First-principles data

With optB86b-vdW, we obtain for B2 ScAg (Pm-3m) a ΔH$_f$ of -0.3 eV atom⁻¹. Experimentally, it has a formation enthalpy of -52.5 kJ/mol.
With r²SCAN0, we obtain for A15 Nb$_3$Pb a ΔH$_f$ of -0.1 eV atom⁻¹. Experiment gives Nb3Pb (Pm-3n) a formation enthalpy of -41.6 kJ/mol (high-temperature direct synthesis calorimetry).
With DFT (PBE), we obtain for orthorhombic Ba2SiO4 (Pnma) a ΔH$_f$ of -3.0 eV atom⁻¹. As measured, it has a formation enthalpy of -544.8 kcal/mol.
With r2SCAN meta-GGA, we obtain for wolframite InTaO4 (P2/c) a ΔH$_f$ of -2.6 eV atom⁻¹.
Calculations on CsCl-type CsI (Pm-3m) with rVV10 yield a ΔH$_f$ of -1.6 eV atom⁻¹. As measured, it has a formation enthalpy of -337 kJ/mol (298 K).
With MS2, we obtain for β-K$_2$CrO$_4$ a ΔH$_f$ of -2.0 eV atom⁻¹. As measured, it has a formation enthalpy of -1404 kJ/mol (298 K).
Calculations on AlCl3 (C2/m) with vdW-DF2 yield a ΔH$_f$ of -1.8 eV atom⁻¹. When it is measured, the formation enthalpy is -704.3 kJ/mol (298.15 K, evaluated thermochemical table).
Calculations on CsCl-type ScAu with BEEF-vdW yield a ΔH$_f$ of -0.8 eV atom⁻¹. Experiment gives ScAu (Pm-3m) a formation enthalpy of -152 kJ/mol.
With DFT (PBE), we obtain for FeB-type TiB a ΔH$_f$ of -0.8 eV atom⁻¹. In experiments on it, the formation enthalpy is -160.25 kJ/mol (298 K).
Calculations on monoclinic NaSbS$_2$ (C2/c, No. 15) with RPBE yield a ΔH$_f$ of -0.7 eV atom⁻¹.
With DFT (PBE), we obtain for Cl4 Zr1 (P2/c, No. 13) a ΔH$_f$ of -1.9 eV atom⁻¹. Experiment gives it a formation enthalpy of -982 kJ/mol (298 K).
With rVV10, we obtain for Li2 O6 Te1 W1 (P2$_1$/c, No. 14) a ΔH$_f$ of -2.0 eV atom⁻¹.
With r²SCAN+D4, we obtain for Mn4 Nb2 O9 (P$\bar{3}$c1, No. 165) a ΔH$_f$ of -2.5 eV atom⁻¹.
With DFT (PBEsol), we obtain for Cr2 N1 (P$\bar{3}$1m, No. 162) a ΔH$_f$ of -0.5 eV atom⁻¹. In experiments on Cr2 N1 (P-31m), the formation enthalpy is -25.2 kcal/mol (298 K).
With revPBE+D3, we obtain for B2 Bi4 O9 (P2$_1$/c, No. 14) a ΔH$_f$ of -1.6 eV atom⁻¹.
Calculations on L12 FePt3 (Pm-3m) with revPBE+D3 yield a ΔH$_f$ of -0.2 eV atom⁻¹. As measured, it has a formation enthalpy of -82.78 kJ/mol (high-temperature direct synthesis calorimetry).
Calculations on 1T-VSe$_2$ with vdW-DF3-opt2 yield a ΔH$_f$ of -0.7 eV atom⁻¹.
Calculations on Rh2S3 (Pbcn) with vdW-DF3-opt2 yield a ΔH$_f$ of -0.6 eV atom⁻¹. As measured, it has a formation enthalpy of -243 kJ/mol, or -0.504 eV/atom (orthorhombic, 298 K).
With optB88-vdW, we obtain for Nb2 O6 Sn1 (C2/c, No. 15) a ΔH$_f$ of -2.6 eV atom⁻¹.
With r²SCANh, we obtain for Zr2InC MAX phase (P63/mmc) a ΔH$_f$ of -0.9 eV atom⁻¹.
With DFT (PBEsol), we obtain for jadarite NaLiHSiB$_3$O$_8$ a ΔH$_f$ of -2.4 eV atom⁻¹.
With revPBE, we obtain for Ag1 Gd1 Ge1 (P$\bar{6}$2m, No. 189) a ΔH$_f$ of -0.6 eV atom⁻¹.
With RPA, we obtain for D022 VPt$_3$ (based on the r2SCAN crystal structure) a ΔH$_f$ of -0.5 eV atom⁻¹. In experiments on it, the formation enthalpy is -110 kJ/mol (direct synthesis calorimetry at 1473 K).
With LAK, we obtain for As2 Br3 Cd4 (Pa$\bar{3}$, No. 205) a ΔH$_f$ of -0.7 eV atom⁻¹.
Calculations on F5 Nb1 (C2/m, No. 12) with optB88-vdW yield a ΔH$_f$ of -3.3 eV atom⁻¹. In the lab, it shows a formation enthalpy of -1814 kJ/mol, or -3.133 eV/atom (MoF5 type).
Calculations on Au2 Tm1 (I4/mmm, No. 139) with DFT-LDA yield a ΔH$_f$ of -0.9 eV atom⁻¹.
Calculations on L12 PdAu$_3$ with vdW-DF2 yield a ΔH$_f$ of -0.1 eV atom⁻¹. When PdAu3 (alloy, Fm-3m) is measured, the formation enthalpy is -32 kJ/mol (298 K, direct reaction calorimetry).
With r²SCAN, corrected for spin-orbit coupling, we obtain for tetragonal U$_3$Si a ΔH$_f$ of -0.3 eV atom⁻¹. As measured, it has a formation enthalpy of -100 kJ/mol (fluorine bomb calorimetry).
With DFT-LDA, we obtain for Os2 Sc1 (P6$_3$/mmc, No. 194) a ΔH$_f$ of -0.4 eV atom⁻¹.
Calculations on La2 S5 Zr1 (Pnma, No. 62) with r2SCAN meta-GGA yield a ΔH$_f$ of -2.3 eV atom⁻¹.
With DFT (PBE), we obtain for layered perovskite Nd$_2$Ti$_2$O$_7$ a ΔH$_f$ of -3.3 eV atom⁻¹.
With PBE+D3, we obtain for MnP-type IrSi (Pnma) a ΔH$_f$ of -0.7 eV atom⁻¹. In the lab, IrSi (Pnma) shows a formation enthalpy of -128.8 kJ/mol, or -0.6675 eV/atom (powder, high-temperature direct synthesis calorimetry).